crystal, symmetry, case, measured, theory, remark, result
NbW3CN3, "P3m1, No. 156", -, -, DFT (PBEsol), -, cell volume per atom 10.3 Å³/atom
Ba2PTaO6, "P4/mmm, No. 123", -, -, SevenNet-0 (machine-learned potential), doubtful: it relaxed to a cell whose proportions differ from the given one's by over 8%, c44 47.67 GPa; Poisson's ratio from the Hill-averaged bulk and shear moduli 0.274; longitudinal sound speed in the polycrystalline material 5.001 km/s; transverse wave speed cT in a polycrystalline solid 2.791 km/s; Debye characteristic temperature from elastic data 377.8 K
Zn6S3SeTe2, "P3m1, No. 156", +0.8% (0001) biaxial strain, -, HSE06@PBE, -, theoretical Eg^dir 1.268 eV
ScInN2, "R-3m, No. 166", +2% (0001) biaxial strain, -, MACE-MPA-0 (machine-learned potential), -, cell volume per atom 12.7 Å³/atom
rock-salt caesium chloride, -, at 6 GPa, CsCl (Fm-3m) at ambient pressure: volume 43.24 Å³/atom (diffraction), PET-OMAD-S (machine-learned potential), -, cell volume per atom 32.5 Å³/atom
InGaAs2, "P3m1, No. 156", -, -, MACE-MPA-0 (machine-learned potential), -, E_f -0.27 eV/atom
Mo2SeTe3, P3m1, P3m1 order with 20% unlike pairs, -, TASK, -, theoretical energy gap 0.74 eV
CdCaF4, "Cmmm, No. 65", -, -, DFT (PBEsol), -, cell volume per atom 15.4 Å³/atom